{"compound": "lithium aluminum disulfide", "space_group": "P-4m2, no. 115", "method": "r²SCAN", "mean lattice thermal conductivity at 300 K [W/(m K)]": 36.38, "lattice thermal conductivity across the c axis at 300 K [W/(m K)]": 46.27, "lattice thermal conductivity along the c axis at 300 K [W/(m K)]": 16.58, "mean lattice thermal conductivity at 300 K with a single isotope of each element [W/(m K)]": 37.36}
{"compound": "Cd4SO3", "space_group": "P-43m", "method": "GGA-PBEsol", "mean lattice thermal conductivity at 300 K [W/(m K)]": 6.170, "mean lattice thermal conductivity at 300 K with a single isotope of each element [W/(m K)]": 6.306}
{"compound": "CuAu-ordered AlGaAs2", "space_group": "P-4m2, no. 115", "system": "under an applied pressure of 2 GPa", "method": "PET-OMat-S (machine-learned potential)", "mean lattice thermal conductivity at 300 K [W/(m K)]": 36.39, "lattice thermal conductivity across the c axis at 300 K [W/(m K)]": 37.19, "lattice thermal conductivity along the c axis at 300 K [W/(m K)]": 34.79, "mean lattice thermal conductivity at 300 K with a single isotope of each element [W/(m K)]": 36.91, "experimental value": "Al0.5Ga0.5As (alloy, F-43m) at ambient pressure: thermal conductivity = 11 W/(m K) (alloy)"}
{"compound": "GaAlSb2", "space_group": "P-4m2, no. 115", "method": "r²SCAN", "mean lattice thermal conductivity at 300 K [W/(m K)]": 47.46, "lattice thermal conductivity across the c axis at 300 K [W/(m K)]": 48.50, "lattice thermal conductivity along the c axis at 300 K [W/(m K)]": 45.38, "mean lattice thermal conductivity at 300 K with a single isotope of each element [W/(m K)]": 48.54}
{"compound": "Al3As2N", "space_group": "Cmc21, no. 36", "method": "PET-OMat-S+D3(BJ) (machine-learned potential)", "mean lattice thermal conductivity at 300 K [W/(m K)]": 31.74, "mean lattice thermal conductivity at 300 K with a single isotope of each element [W/(m K)]": 31.74}
{"compound": "SnSi7", "space_group": "Pmm2, no. 25", "system": "under an applied pressure of 1.5 GPa", "method": "PET-OMat-S (machine-learned potential)", "mean lattice thermal conductivity at 300 K [W/(m K)]": 37.95, "mean lattice thermal conductivity at 300 K with a single isotope of each element [W/(m K)]": 40.68}
{"compound": "CuRbO2", "space_group": "Cmcm, no. 63", "method": "PET-OMAD-S (machine-learned potential)", "mean lattice thermal conductivity at 300 K [W/(m K)]": 4.149, "mean lattice thermal conductivity at 300 K with a single isotope of each element [W/(m K)]": 4.193}
{"compound": "Al2InNP2", "space_group": "Imm2, no. 44", "system": "under an applied pressure of 4 GPa", "method": "PET-OMat-S (machine-learned potential)", "mean lattice thermal conductivity at 300 K [W/(m K)]": 25.65, "mean lattice thermal conductivity at 300 K with a single isotope of each element [W/(m K)]": 25.73}
{"compound": "indium(II) selenide", "space_group": "Pnnm, no. 58", "method": "PET-OMAD-S (machine-learned potential)", "remark": "doubtful: it relaxed to a cell whose proportions differ from the given one's by over 8%", "mean lattice thermal conductivity at 300 K [W/(m K)]": 2.412, "mean lattice thermal conductivity at 300 K with a single isotope of each element [W/(m K)]": 2.436, "experimental value": "InSe (R3m): thermal conductivity = 0.76 W/(m K) (along c, 295 K, time-domain thermoreflectance)"}
{"compound": "Zn2MgSe3", "space_group": "I-4m2, no. 119", "system": "-2% isotropic strain within the (001) plane", "method": "PET-OMat-S (machine-learned potential)", "mean lattice thermal conductivity at 300 K [W/(m K)]": 11.84, "lattice thermal conductivity across the c axis at 300 K [W/(m K)]": 13.18, "mean lattice thermal conductivity at 300 K with a single isotope of each element [W/(m K)]": 12.38, "experimental value": "unstrained Zn2MgSe3 (alloy, P63mc): thermal conductivity = 2.287 W/(m K) (295 K, photopyroelectric calorimetry)"}
{"compound": "ZnMgSe2", "space_group": "P-4m2, no. 115", "system": "under an applied pressure of 4 GPa", "method": "PET-OMat-S (machine-learned potential)", "mean lattice thermal conductivity at 300 K [W/(m K)]": 11.70, "lattice thermal conductivity across the c axis at 300 K [W/(m K)]": 12.27, "lattice thermal conductivity along the c axis at 300 K [W/(m K)]": 10.55, "mean lattice thermal conductivity at 300 K with a single isotope of each element [W/(m K)]": 12.22}
{"compound": "Cd2MgS3", "space_group": "P-3m1, no. 164", "method": "PET-OMat-S (machine-learned potential)", "mean lattice thermal conductivity at 300 K [W/(m K)]": 1.592, "lattice thermal conductivity across the c axis at 300 K [W/(m K)]": 1.697, "lattice thermal conductivity along the c axis at 300 K [W/(m K)]": 1.381, "mean lattice thermal conductivity at 300 K with a single isotope of each element [W/(m K)]": 1.597}
{"compound": "elemental silicon-III", "method": "r²SCAN", "remark": "doubtful: two programs disagree under PBEsol; metallic, and in good metals electrons carry most of the heat; the lattice part leaves out scattering by electrons, so may be too high", "mean lattice thermal conductivity at 300 K [W/(m K)]": 35.52, "mean lattice thermal conductivity at 300 K with a single isotope of each element [W/(m K)]": 36.70, "experimental value": "thermal conductivity = 20 W/(m K) (polycrystal, 300 K, measured total)"}
{"compound": "VCa3N3", "space_group": "Cmcm, no. 63", "method": "PET-OMat-S (machine-learned potential)", "mean lattice thermal conductivity at 300 K [W/(m K)]": 7.622, "mean lattice thermal conductivity at 300 K with a single isotope of each element [W/(m K)]": 7.696}
{"compound": "hexagonal LiO", "space_group": "P63/mmc", "system": "-0.8% biaxial strain in the (10-10) plane", "method": "r²SCAN", "mean lattice thermal conductivity at 300 K [W/(m K)]": 8.188, "lattice thermal conductivity across the c axis at 300 K [W/(m K)]": 9.082, "lattice thermal conductivity along the c axis at 300 K [W/(m K)]": 6.400, "mean lattice thermal conductivity at 300 K with a single isotope of each element [W/(m K)]": 8.292}
{"compound": "diamond cubic elemental tin", "method": "GGA-PBEsol", "mean lattice thermal conductivity at 300 K [W/(m K)]": 18.16, "mean lattice thermal conductivity at 300 K with a single isotope of each element [W/(m K)]": 19.01, "experimental value": "Sn (β (white), I41/amd): thermal conductivity = 62.8 W/(m K) (293 K)"}